## C14 YOs2 (space group P6_3/mmc)
HSEsol results
a: 5.194 Å
cell length c: 8.911 Å
observed: a = 5.307, c = 8.786 Å (MgZn2 type (C14))

## orthorhombic Sr2Nb2O7 (space group Cmc2_1)
r2SCAN+D3 results
a: 3.956 Å
b-axis lattice constant: 26.676 Å
cell length c: 5.713 Å
observed: a = 3.933, b = 26.726, c = 5.683 Å (diffraction, on the paper's own axes)

## cubic IrSn2 (space group Fm-3m)
MS2 results
a: 6.382 Å
observed: a = 6.338 Å (fluorite type)

## alpha-Zn3P2 (space group P42/nmc)
HSE06 hybrid DFT results
a: 8.097 Å
cell length c: 11.409 Å
observed: a = 8.097, c = 11.45 Å (tetragonal)

## cubic YPtSb (space group F-43m)
rVV10 results
a: 6.681 Å
observed: a = 6.538 Å (MgAgAs type)

## monoclinic Ba2V4Te3O18 (space group C2/c)
AM05 results
a: 20.125 Å
b-axis lattice constant: 5.685 Å
cell length c: 14.793 Å
beta: 99.38 deg

## rock-salt LaS (space group Fm-3m)
r2SCAN meta-GGA results
a: 5.888 Å
observed: a = 5.854 Å

## cubic Laves phase LaPt2
B3LYP results
a: 7.951 Å
observed: a = 7.755 Å (diffraction)

## 211 MAX phase Nb2AlC
revPBE results
a: 3.130 Å
cell length c: 13.998 Å
observed: a = 3.107, c = 13.888 Å (X-ray diffraction)

## monoclinic WAl4 (space group Cm)
HSE06 hybrid DFT results
a: 5.246 Å
b-axis lattice constant: 17.733 Å
cell length c: 5.215 Å
beta: 99.92 deg

## monoclinic Cs2SnP2Se6 (space group P2_1/c)
r2SCAN meta-GGA results
a: 10.228 Å
b-axis lattice constant: 13.045 Å
cell length c: 11.472 Å
beta: 94.43 deg

## alpha-MnMoO4 (space group C2/m)
revPBE+D3 results
remark: D3 may have made this false
a: 10.464 Å
b-axis lattice constant: 9.457 Å
cell length c: 7.132 Å
beta: 106.82 deg
observed: a = 10.469, b = 9.516, c = 7.143 Å (single crystal, single-crystal X-ray diffraction, on the paper's own axes)

## monoclinic CuNb3O8 (space group P2_1/c)
BEEF-vdW results
a: 7.673 Å
b-axis lattice constant: 5.099 Å
cell length c: 15.587 Å
beta: 106.80 deg
observed: a = 7.536 Å (powder X-ray diffraction, on the paper's own axes)

## monoclinic BeAlSiO4(OH) (space group P2_1/c)
r2SCANh results
a: 4.621 Å
b-axis lattice constant: 14.297 Å
cell length c: 4.767 Å
beta: 100.26 deg
observed: c = 4.633 Å (euclase, monoclinic, single crystal, 300 K, P21/a setting, single-crystal XRD, on the paper's own axes)

## ilmenite-type NaBiO3
BLYP results
a: 5.741 Å
cell length c: 16.438 Å
observed: a = 5.567, c = 15.989 Å (ilmenite, powder neutron diffraction)

## monoclinic BiMnO3 (space group C2/c)
MS2 results
a: 9.538 Å
b-axis lattice constant: 5.593 Å
cell length c: 9.843 Å
beta: 110.89 deg
observed: a = 9.552, b = 5.627, c = 9.878 Å (single crystal, 300 K, single-crystal X-ray diffraction, on the paper's own axes)

## cubic Be3Mn4Si3O12S (space group P-43n)
vdW-DF3-opt2 results
a: 8.252 Å
observed: a = 8.291 Å (helvine)

## hcp Cd
MS2 results
a: 2.945 Å
cell length c: 5.567 Å
observed: a = 2.979, c = 5.618 Å (HCP)

## Ni3Ti-type TiPd3
RPBE results
a: 5.597 Å
cell length c: 9.140 Å
observed: a = 5.489, c = 8.964 Å (DO24)

## cubic Cu2NiSn (space group Fm-3m)
revPBE results
a: 6.125 Å
observed: a = 5.964 Å (diffraction)

## rock-salt YSb
r2SCAN meta-GGA results
a: 6.209 Å
observed: a = 6.165 Å (diffraction)

## rhombohedral CsYTe3O8 (space group R-3)
DFT (PBEsol) results
a: 7.302 Å
cell length c: 28.868 Å
observed: a = 7.377, c = 28.933 Å (298 K, diffraction)

## rhombohedral B6P (space group R-3m)
MS2 results
a: 5.959 Å
cell length c: 11.793 Å
observed: a = 5.984, c = 11.85 Å (rhombohedral)

## hexagonal WB4 (space group P6_3/mmc)
HSE06+D3 results
a: 2.911 Å
cell length c: 10.864 Å

## skutterudite IrSb3
rVV10 results
a: 9.501 Å
observed: a = 9.253 Å

## fcc Ir (space group Fm-3m)
MS2 results
a: 3.820 Å
observed: a = 3.84 Å (fcc, 298 K)

## cubic Laves phase HfMo2
HSE06+D3 results
a: 7.432 Å
observed: a = 7.555 Å (η, MgCu2 type)

## orthorhombic HoFeO3
r2SCANh results
a: 5.571 Å
b-axis lattice constant: 7.563 Å
cell length c: 5.232 Å
observed: a = 5.591, b = 7.602, c = 5.278 Å (diffraction, on the paper's own axes)

## tetragonal Nb5Ga3 (space group I4/mcm)
PBE0 results
a: 10.305 Å
cell length c: 5.033 Å
observed: a = 10.32, c = 5.06 Å (W5Si3 type)

## hexagonal Cs3As (space group P6_3cm)
SCAN results
a: 10.820 Å
cell length c: 11.225 Å
observed: a = 10.783, c = 11.147 Å (single crystal, 293 K, single-crystal X-ray diffraction)

## YbCl2 (space group Pbca)
BLYP results
a: 6.881 Å
b-axis lattice constant: 13.555 Å
cell length c: 7.063 Å
observed: a = 6.7, b = 13.18, c = 6.96 Å (diffraction, on the paper's own axes)

## orthorhombic As2O5
r2SCANh results
a: 4.628 Å
b-axis lattice constant: 8.450 Å
cell length c: 8.667 Å
observed: a = 4.626, b = 8.45, c = 8.646 Å (diffraction, on the paper's own axes)